Calculated properties

Calculations on α-MnTe (space group P63/mmc) with DFT-r2SCAN yield a highest vibration at Γ, without the longitudinal shift of 182 cm⁻¹, a share of the strongest infrared line in the strength of all of 71 %, a strength of the strongest infrared line of 434 km/mol per formula unit, a strength per volume of all the infrared lines of 12.51 km/mol per Å³ and a frequency of the strongest infrared line of 129 cm⁻¹. Measurements on MnTe (F-43m) find a highest zone-centre phonon of 190 cm⁻¹ (film, 17 K, Raman scattering). With DFT-r2SCAN, we obtain for RbBiMo2O8 (space group P-3m1) a highest vibration at Γ, without the longitudinal shift of 958 cm⁻¹.